[HSE] LaB2O4Cl [P-1]: computed band gap = 6.69 eV
[HSE] Ag8Cd4MnSn3Se12S4 [Cm]: computed band gap = 0.00 eV
[HSE] stannite copper zinc germanium sulfide [I-42m]: computed band gap = 1.68 eV [measured: band gap 2.25 eV (stannite, 300 K, direct)]
[an optimally tuned hybrid with spin-orbit coupling] Bi2WO6 [Aea2]: computed band gap = 3.49 eV
[HSE] Ba2MgSeO6 [Fm-3m]: computed band gap = 2.66 eV
[HSE] Bi2GaO5 [C2/c]: computed band gap = 0.00 eV
[HSE] BaCuSe2 [P21/c]: computed band gap = 1.32 eV
[r²SCANh] Ag16BiGa7B8S32 [P1], without spin polarization: computed band gap = 2.29 eV
[HSE] MoIn15As16 [Fmm2]: computed band gap = 0.00 eV
[GW (G0W0@r²SCAN)] open-framework silicon (Si24) [Cmcm], start: r²SCAN: computed band gap = 1.16 eV [measured: band gap 1.29 eV (powder, optical absorption edge)]
[HSE] BiScO4 [C2/c]: computed band gap = 2.54 eV
[DD-RSH-CAM with spin-orbit coupling] ZrSnO4 [Cmmm]: computed band gap = 5.19 eV
[r²SCAN+rVV10] Ca2Pt2Ga [C2/c]: computed band gap = 0.00 eV
[r²SCANh] GaAlAsP [R3m]: computed band gap = 2.19 eV
[r²SCAN+rVV10] half-Heusler YbNiSb: computed band gap = 0.00 eV
[HSE] Sn2Sb2Te5 [P-3m1]: computed band gap = 0.44 eV
[HSE] lead hafnate [R-3]: computed band gap = 3.90 eV [measured: PbHfO3 (perovskite, Pbam): band gap 3.4 eV (optical measurement)]
[GW (G0W0@r²SCAN)] AlC3NS2Cl5 [P-1]: computed band gap = 2.25 eV
[G0W0 with spin-orbit coupling] calcium ferrite-type strontium indate: computed band gap = 3.94 eV [measured: band gap 3.8 eV (orthorhombic, powder, UV-vis diffuse reflectance)]
[r²SCAN+rVV10] TiB [Cmcm]: computed band gap = 0.00 eV [measured: TiB (Pnma): band gap 0 eV (a metal, no gap)]
[HSE] nickel sulfate [Cmcm]: computed band gap = 5.09 eV
[GW (G0W0@r²SCAN)] Hf7SiO16 [P1], start: r²SCAN: computed band gap = 6.66 eV
[HSE] silver dicyanamide [P3121]: computed band gap = 4.37 eV
[HSE] Sr5V3O13 [P63/m]: computed band gap = 3.48 eV